First-principles data

crystal & space group & system & theory & remark & result & lab value \\
\hline
high-pressure rhombohedral KO$_3$Cl & - & - & DFT (PBEsol) & - & hole mass (harmonic mean over directions) 2.660 m_e & - \\
LaYO$_3$ & P3m1 & - & WC & doubtful & hole mass (harmonic mean over directions) 1.128 m_e & - \\
Mg3P2 & P-3m1 & - & SCAN & - & hole mass (harmonic mean over directions) 0.341 m_e & - \\
AlBN2 & P-4m2 & - & DFT (r2SCAN) & doubtful & hole mass (harmonic mean over directions) 0.710 m_e & - \\
w-BN & P6$_3$mc & - & mBJ & - & hole mass (harmonic mean over directions) 0.713 m_e & - \\
rock-salt PbSe & Fm-3m & +1.5% biaxial strain in the (001) plane & DFT (r2SCAN) & - & hole mass (harmonic mean over directions) 0.141 m_e; energy relative to the unstrained cell 5.163 meV/atom; mean in-plane stress, positive in tension 1.892 GPa & unstrained PbSe (Fm-3m): hole mass = 0.34 m_e (300 K) \\
geikielite (MgTiO$_3$) & - & - & DFT (r2SCAN) & doubtful & hole mass (harmonic mean over directions) 2.478 m_e & - \\
zincblende BeSe & F$\bar{4}$3m & -1.5% biaxial strain in the (001) plane & DFT (PBEsol) & - & hole mass (harmonic mean over directions) 0.348 m_e; shear modulus (Hill average) 55.54 GPa; Young's modulus (Hill average) 137.2 GPa; energy relative to the unstrained cell 4.088 meV/atom; mean in-plane stress, positive in tension -2.257 GPa & - \\
InAl$_2$N$_3$ & I$\bar{4}$m2 & -1.5% biaxial strain in the (001) plane & optB88-vdW & doubtful & hole mass (harmonic mean over directions) 0.522 m_e & - \\
Bi$_2$O$_2$Se & I4/mmm & +0.75% biaxial strain in the (001) plane & DFT (r2SCAN) & - & hole mass (harmonic mean over directions) 0.526 m_e & unstrained Bi2O2Se (I4/mmm): hole mass = 0.3 m_e (single crystal, transverse, ARPES) \\
TiSiC$_2$ & P$\bar{4}$m2 & -1% biaxial strain in the (110) plane & DFT (PBE) & - & hole mass (harmonic mean over directions) 1.183 m_e & - \\
strontiofluorite (SrF$_2$) & - & +0.75% biaxial strain in the (110) plane & DFT (r2SCAN) & doubtful & hole mass (harmonic mean over directions) 2.253 m_e & - \\
elpasolite Cs2NaYF6 & Fm-3m & - & DFT (r2SCAN) & doubtful & hole mass (harmonic mean over directions) 8.249 m_e & - \\
tetragonal PbTiO$_3$ & - & - & DFT (LDA) & - & hole mass (harmonic mean over directions) 0.427 m_e & - \\
rutile SnO2 & P42/mnm & at 6 GPa & DFT (PBEsol) & - & hole mass (harmonic mean over directions) 1.378 m_e; shear modulus (Hill average) 82.47 GPa; Young's modulus (Hill average) 220.0 GPa; elastic constant C11 248.0 GPa; elastic constant C12 206.4 GPa & SnO2 (P42/mnm) at ambient pressure: shear modulus = 101 GPa (single crystal, Voigt-Reuss-Hill average of ultrasonic elastic constants), Young's modulus = 263 GPa (298 K); SnO2 (cassiterite (rutile structure), P42/mnm) at ambient pressure: C11 = 261.7 GPa (298 K), C12 = 177.2 GPa (298 K) \\
GaB$_2$N$_2$P & I$\bar{4}$m2 & +3.6% biaxial strain in the (001) plane, other dimensions held & DFT (PBEsol) & - & hole mass (harmonic mean over directions) 0.353 m_e; energy relative to the unstrained cell 34.52 meV/atom; mean in-plane stress, positive in tension 15.07 GPa & - \\
chalcopyrite-type LiPN$_2$ & - & at 15 GPa & DFT (r2SCAN) & - & hole mass (harmonic mean over directions) 1.230 m_e & - \\
HfNiGe & F$\bar{4}$3m & -3.6% biaxial strain in the (001) plane & DFT (PBEsol) & - & hole mass (harmonic mean over directions) 0.508 m_e; energy relative to the unstrained cell 42.83 meV/atom; mean in-plane stress, positive in tension -12.29 GPa & - \\
zinc-blende BP & F-43m & +2.4% biaxial strain in the (001) plane & DFT (PBEsol) & - & hole mass (harmonic mean over directions) 0.262 m_e; energy relative to the unstrained cell 14.75 meV/atom; mean in-plane stress, positive in tension 8.606 GPa & - \\
GeSiC$_2$ & P$\bar{4}$m2 & +0.5% uniaxial strain along [001] & mBJ+SOC & - & hole mass (harmonic mean over directions) 0.441 m_e & - \\
diamond (C) & - & +1.6% biaxial strain in the (001) plane, other dimensions held & DFT (PBEsol) & - & hole mass (harmonic mean over directions) 0.322 m_e; energy relative to the unstrained cell 8.362 meV/atom; mean in-plane stress, positive in tension 18.27 GPa & C (diamond, Fd-3m): hole mass = 1.1 m_e (single crystal, 1e+16 carriers per cm³, 300 K, type IIb, p-type, optical) \\
BeHgS$_2$ & P3m1 & - & DFT (PBEsol) & - & hole mass (harmonic mean over directions) 0.357 m_e; shear modulus (Hill average) 29.34 GPa; Young's modulus (Hill average) 77.22 GPa; elastic constant C11 92.04 GPa; elastic constant C12 45.61 GPa & - \\
perovskite KMgF$_3$ & - & at 6 GPa & PBEsol+D3(BJ) & doubtful & hole mass (harmonic mean over directions) 2.209 m_e & - \\
tetragonal CsAuI$_3$ perovskite & I4/mmm & - & revPBE+D3(BJ) & - & hole mass (harmonic mean over directions) 0.144 m_e & - \\